DFT results

orthorhombic ordered SnS0.5Se0.5 (Pmn2_1, #31) ((010) plane strained biaxially by -1%) was studied in HSEsol, where its calculated band gap equals 0.9 eV.
Within PBE, orthorhombic CdGaInO4 (Imma, #74) ((100) plane strained biaxially by -2.25%) is found to have a hole mass (harmonic mean over directions) of 1.297 m_e, an energy relative to the unstrained cell of 10.61 meV/atom and a mean in-plane stress, positive in tension of -5.556 GPa.
Within AM05, orthorhombic PbSe6Sn2Sr (Imm2, #44) is found to have an energy of formation of -0.6 eV per atom.
Within AM05, cubic S2W (Pa-3, #205) (remark: doubtful: it includes the strain energy of another functional's geometry) is found to have an energy relative to the R-3m structure of 402.7 meV/atom.
MgZn5O6 (R3) (-1% biaxial strain in the (0001) plane) was studied in rigid-ion Morse (force field), where its energy relative to the unstrained cell equals 1.342 meV/atom and its mean in-plane stress, positive in tension equals -1.872 GPa.
monoclinic GeHfIn2O7 (Cm, #8) was studied in MACE-MPA-0 (machine-learned potential), where its lowest optical phonon at the zone centre (negative if imaginary) equals 78.78 cm⁻¹.
Within PBE, tetragonal ordered Na0.5Li0.5H (P4/mmm, #123) is found to have a hole mass (harmonic mean over directions) of 0.690 m_e.
Within revPBE, tetragonal Ga2Te5 (I4/m, #87) is found to have a calculated band gap of 1.0 eV. As measured, Ga2Te5 (I4/m) has a smallest direct gap of 1.36 eV (film, optical absorption corrected for scattering).
orthorhombic NbSi4Zr (Amm2, #38) was studied in PBEsol, where its energy of formation equals -0.6 eV per atom.
rhombohedral Hf2N2Zr (R3m, #160) was studied in r2SCAN (remark: doubtful: the average over energy may be far from the value at the Fermi level itself, and can even change the other way), where its density of states within about 0.2 eV of the Fermi level equals 0.305 states/eV per atom.
wurtzite GaP (P63mc) was studied in GFN1-xTB (tight binding) (remark: without LO-TO splitting), where its top optical phonon equals 314 cm⁻¹. As measured, GaP (F-43m) has a highest zone-centre phonon of 366 cm⁻¹ (300 K, infrared reflectivity).
Within LAK, BaSrPt10 (P6/mmm) (+2% biaxial strain in the (0001) plane) is found to have a volume of 20 Å³ per atom.